Computed values

Crystal; Symmetry; Case; Functional; VBM depth below vacuum [eV]; measured
sodium perrhenate (NaReO₄); I4₁/a, #88; (001)-oriented surface, 11.5 Å film; DFT-PBEsol; 8.01; -
alpha-PbO2-type germania (010) surface; Pbcn, #60; 8.1 Å film; WC; 7.64; -
SrBiO2I; Cmcm; (100) surface, 11.7 Å film; PBE+D3(BJ); 5.98; -
InGaPSb; P3m1; (11-20) surface, 6.3 Å film; DFT-PBEsol; 5.10; -
lithium nitride hydride (Li₄NH); I4₁/a, #88; (001)-oriented surface, 9.8 Å film; DFT-PBEsol; 2.44; -
bismuth telluride (Bi₂Te₃); R3̄m, #166; freestanding sheet, 2 layers; HSE06@PBE; 5.08; Bi2Te3 (R-3m): ionisation energy = 5.3 eV (photoemission threshold)
MgInAlO₄ (112̄0) surface; R3m, #160; 6.6 Å film; DFT-PBEsol; 5.91; -
alpha-germanium selenide; Pnma, #62; freestanding sheet, 2 layers; DFT-PBEsol; 4.58; GeSe (orthorhombic layered, Pnma): ionisation energy = 5.48 eV (XPS)
Bi₄S₃Te₃; C2/m, #12; freestanding sheet, 1 layer; PBE+D3(BJ); 5.46; -
beta-silicon carbide (110) surface; -; 10.8 Å film, hydrogen-capped; DFT (r2SCAN); 5.28; -
antifluorite sodium selenide (110) surface; Fm3̄m, #225; 4.8 Å film; HSE06@PBE; 5.02; -
SO6I2; C2/c; sheet, 1 layer; PBE+D3(BJ); 7.39; -
rutile tin dioxide (001) surface; P4₂/mnm, #136; 8.1 Å film; r2SCAN+rVV10; 6.75; SnO2 (P42/mnm): ionisation energy = 8.6 eV
Ga2Al3P3As2; Imm2; (100) surface, 7.9 Å film; DFT (r2SCAN); 5.74; -
ZnGeN2; R3m; (11-20) surface, 8.0 Å film; PBE+D3; 5.34; -
Ga2AlAs3; P3m1; (11-20) surface, 8.1 Å film; SCAN; 5.35; -
sodium chloride (NaCl); -; film, in (001) orientation,, about 14 Å thick; DFT-PBEsol; 6.70; -
HInO₂ (100) surface; Pmn2₁, #31; 5.0 Å film; DFT-PBE; 6.20; -
MgZnSe₂ (101̄0) surface; P6₃mc, #186; 10.8 Å film; DFT-PBE; 5.78; -
β-silicon nitride (0001) surface; P6₃/m, #176; 7.3 Å film; DFT-PBEsol; 5.83; -
Pb4SO3; -; sheet; DFT-PBEsol; 4.27; -
zinc-blende gallium nitride (110) surface; F4̄3m, #216; 7.9 Å film; DFT-PBEsol; 5.79; "GaN (P63mc): ionisation energy = 7.5 eV (p-type; sum of electron affinity and band gap)"
NaTaO3; R3c; (11-20) surface, 11.0 Å film; DFT (r2SCAN); 6.87; -
Cd₂Hg₂SeTe₃ (112̄0) surface; R3m, #160; 6.9 Å film; DFT-PBE; 5.21; -